DFT (LDA) gives SnCo<sub>2</sub>Fe [P4/mmm] (-1.6% biaxial strain in the (001) plane) a magnetization M of 1.22 μB/atom. When SnCo2Fe (Fm-3m) is measured, the saturation moment per atom is 1.295 μB (film, 5 K, magnetometry).
DFT-PBEsol predicts that GeAs<sub>2</sub>S<sub>2</sub>Te<sub>2</sub> [Imm2] has a formation enthalpy of 0.01 eV per atom.
PBEsol+SOC predicts that SnIr<sub>2</sub>U<sub>2</sub> [P4/mbm] (remark: doubtful) has a magnetization M of 0.25 μB/atom.
DD-RSH-CAM predicts that C<sub>8</sub>H<sub>9</sub>N<sub>3</sub>O<sub>2</sub>Se<sub>2</sub> [P-1] has a calculated smallest direct gap of 4.691 eV.
GLLB-SC gives Ti<sub>2</sub>ZrGeO<sub>8</sub> [Cm] (at 10 GPa) an electron effective mass of 1.39 m0.
DFT-r2SCAN predicts that Cu3Pb [Pmmn] has a density of states N(E) averaged over approximately E<sub>F</sub> ± 0.2 eV of 0.281 states/eV per atom.
DFT-PBEsol gives Hf4Si2CN [P-3m1] a formation enthalpy of -1.05 eV per atom.
DFT-HSE06 predicts that Al<sub>4</sub>Co<sub>2</sub>CuRu [I4/mmm] (remark: without LO-TO splitting) has a highest Γ-point phonon frequency of 400 cm⁻¹.
PBEsol+U predicts that SnMg [Pm-3m] (remark: doubtful) has a mean Fermi speed of 13.09 10⁵ m/s.
rVV10 gives C16H8Br8GaS4Se8 [C2/c] (-1% uniaxial strain along [001]) a volume per atom of 18.5 Å3/atom. When unstrained C16H8Br8GaS4Se8 (C2/c) is measured, the volume is 19.03 Å³/atom (293 K, diffraction).
GW (G0W0 from r²SCAN) predicts that C<sub>6</sub>H<sub>3</sub>Cl<sub>3</sub> [C2/c] has a calculated bandgap energy of 6.38 eV.
DFT-PBEsol predicts that Au<sub>3</sub>PO<sub>6</sub> [Cmmm] has a volume per atom of 12.7 Å3/atom.
DFT-HSE06 predicts that Hf2MnIr2NiAl2 [P-4m2] has a lowest Γ-point phonon frequency excluding acoustic modes (imaginary reported as negative) of 102.1 cm⁻¹.
DFT-r2SCAN gives Ga5Al3As8 [Cm] (at 4 GPa) a volume per atom of 21.7 Å3/atom.
DFT-PBEsol gives Fe8RuNi [P3m1] a density of states N(E) averaged over approximately E<sub>F</sub> ± 0.2 eV of 1.238 states/eV per atom, an electron spin polarization in an energy window around E<sub>F</sub> of -1.75 % and a maximum site-projected spin moment of 0.869 μB.
rVV10 predicts that C8H8N18O8 [P-1] has a calculated smallest direct gap of 1.494 eV.
DFT-r2SCAN gives In<sub>2</sub>AgCoNi<sub>2</sub> [Amm2] a volume per atom of 17.4 Å3/atom.
DFT-HSE06 gives ordered Hf<sub>0.25</sub>Zr<sub>0.75</sub>CoPtIn [P-43m] (remark: doubtful: it includes the strain energy of another functional's geometry) a formation enthalpy of -0.88 eV per atom.
PET-MAD-S 1.6 (machine-learned potential) gives AuAgMo<sub>16</sub> [C2/m] (+1.6% uniaxial strain along [100]) a total energy per atom referenced to zero strain of 2.447 meV per atom and a uniaxial stress σ (positive in tension) of 3.133 GPa.
MACE-MPA-0 (machine-learned potential) predicts that GaIn<sub>5</sub>P<sub>3</sub>Sb<sub>3</sub> [P3m1] has a lowest Γ-point phonon frequency excluding acoustic modes (imaginary reported as negative) of 22.74 cm⁻¹.
rev-vdW-DF2 gives W<sub>3</sub>NbS<sub>4</sub>Se<sub>4</sub> [P-6m2] (-3% biaxial strain in the (0001) plane) a volume per atom of 18.7 Å3/atom.
DFT-r2SCAN gives ordered Ca<sub>2</sub>Ir<sub>2</sub>GaSi<sub>0.5</sub>Ge<sub>0.5</sub> [I4mm] an a-axis lattice constant of 5.970 angstrom, a cell parameter along the c axis of 13.80 angstrom, a mass density of 7.894 g/cm3 and a mean NN distance of 2.644 angstrom.
DFT-r2SCAN predicts that MgKAsO<sub>4</sub> [I-4] has a single-crystal elastic constant C13 of 34.11 GPa, a single-crystal elastic constant C33 of 52.98 GPa, a single-crystal elastic constant C44 of 5.76 GPa, a VRH Poisson's ratio of 0.380, a longitudinal acoustic velocity (polycrystalline average) of 4.688 km s⁻¹ and a transverse acoustic velocity v<sub>T</sub> in polycrystalline form of 2.065 km s⁻¹.
DFT-HSE06 predicts that Cd<sub>6</sub>S<sub>2</sub>SeTe<sub>3</sub> [Cm] (-2% biaxial strain in the (001) plane) has a calculated smallest direct gap of 1.206 eV.
HSE06+D3 gives As<sub>2</sub>SO<sub>2</sub> [C2] (+1.5% biaxial strain in the (001) plane) a calculated smallest direct gap of 4.024 eV, a hole effective mass (harmonic mean over directions) of 1.087 m0, a total energy per atom referenced to zero strain of 1.966 meV per atom and an average in-plane stress (σ<sub>xx</sub> + σ<sub>yy</sub>)/2 (tensile > 0) of 1.015 GPa.
PET-OMat-S (machine-learned potential) gives Y2MnZrS6 [R3] (-0.8% biaxial strain in the (10-10) plane) a total energy per atom referenced to zero strain of 0.751 meV per atom and an average in-plane stress (σ<sub>xx</sub> + σ<sub>yy</sub>)/2 (tensile > 0) of -0.652 GPa.
SevenNet-l3i5 (machine-learned potential) predicts that Eu4Sb2O [I4/mmm] has a volume per atom of 28.8 Å3/atom.
r²SCANh predicts that Ga5AsSb4 [I-4] has a calculated smallest direct gap of 0.861 eV. Measurements on GaAs0.2Sb0.8 (alloy, F-43m) find a band gap of 0.68 eV (polycrystal, 300 K, optical).
SevenNet-l3i5+D3(BJ) (machine-learned potential) predicts that LuGeNO<sub>2</sub> [Imma] has a volume per atom of 10.6 Å3/atom.
HSE06+D3(BJ) predicts that VCdBr4 [C2/m] (spins up-up-down) has a magnetization M of 0.17 μB/atom.
DFT-HSE06 gives AgSrAs [P6<sub>3</sub>/mmc] a bulk modulus B of 53 GPa.
DFT (LDA) predicts that Cu<sub>2</sub>AgScF<sub>8</sub> [I-4] (+3.6% biaxial strain in the (001) plane) (remark: doubtful) has a calculated smallest direct gap of 0.429 eV.